DFT results

Q: What does r²SCANh give for NaCuC2 (P4/mmm)?
A: The calculated bandgap energy is 1.76 eV.

Task: estimate the r2SCAN result for WMo5 (No. 12).
Answer: electron-phonon coupling constant λ 0.385 and 300 K electron mean free path 13.43 nm

Q: What does optPBE-vdW give for ferroelectric LiNbO3 (uniaxial ε_[0001] = +2.4%, ε⊥ = 0)?
A: The strain energy is 3.758 meV/atom and the longitudinal stress in uniaxial tension (+) or compression (−) is 5.021 GPa.

Task: estimate the HSE06 result for MgCd4S3Te2 (No. 119).
Answer: calculated Eg^dir 1.792 eV

Q: What does r2SCAN give for HfIr4Al3 (No. 123)?
A: The electronic density of states near the Fermi level (within about 0.2 eV) is 0.229 states/eV per atom.

Task: estimate the LDA result for Pd2Si (I4/mmm).
Answer: V/N 13.5 Å³/atom
When Pd2Si (P-62m) is measured, the volume is 13.94 Å³/atom (diffraction).

Task: estimate the BLYP result for Sc2HfAu2 (No. 164).
Answer: V/N 23.0 Å³/atom

Task: estimate the HSE06 result for Sc3NiCu2 (No. 123) (keeping the Sc3NiZn2 lattice).
Answer: calculated bandgap energy 0.00 eV

Task: estimate the PBEsol result for Al4Si (No. 87).
Answer: ρλ product along [001] 5.145 10⁻¹⁶ Ω m²

Q: What does HSE06 give for TiCuRhGa (No. 216)?
A: The electronic density of states near the Fermi level (within about 0.2 eV) is 0.603 states/eV per atom and the mean magnitude of the group velocity on the Fermi surface is 3.905 10⁵ m/s.

Q: What does optB86b-vdW give for Ba4MgSe5 (R-3m) (remark: doubtful: it includes the strain energy of another functional's geometry)?
A: The formation enthalpy is -1.92 eV atom⁻¹.

Task: estimate the HSE06 result for MgZnSi2Sb4 (I-4).
Answer: V/N 28.9 Å³/atom